Computed values

[HSE06+D3] C40 niobium disilicide (P6₂22, #180): net spin moment = 0.00 μB per atom
[PET-OMATPES (a learned potential that was trained on r²SCAN), at its own relaxed structure and not DFT's] alpha-cadmium arsenide (I4₁/acd, #142): volume per atom = 26.0 Å3/atom [lab value: volume = 25.36 Å³/atom (100 K, diffraction)]
[BLYP] cubic diamond (carbon): static εr = 5.8 [lab value: static permittivity = 5.7 (roughly)]
[RPBE] RbSb (rubidium antimonide) (P2₁2₁2₁, #19): volume per atom = 48.5 Å3/atom [lab value: volume = 42.17 Å³/atom (diffraction)]
[QSGW] jalpaite (Ag₃CuS₂), r2SCAN-optimized structure: theoretical Eg = 1.26 eV [lab value: band gap = 1.05 eV (room-temperature tetragonal, powder, 300 K, diffuse reflectance)]
[PBE0] Eu₂Ge₂OS₆Zn (P4̄2₁m, #113): cell length a = 9.435 Å, unit-cell edge length c = 6.191 Å [lab value: a = 9.397, c = 6.159 Å (powder XRD)]
[HSE06 with spin-orbit coupling] argyrodite Ag₈GeS₆, r2SCAN-optimized structure: theoretical Eg (direct) = 1.53 eV [lab value: band gap = 1.4 eV (single crystal)]
[evGW0] chalcopyrite lithium gallium telluride, geometry: r2SCAN-rVV10: theoretical Eg = 3.09 eV [lab value: band gap = 2.31 eV (chalcopyrite)]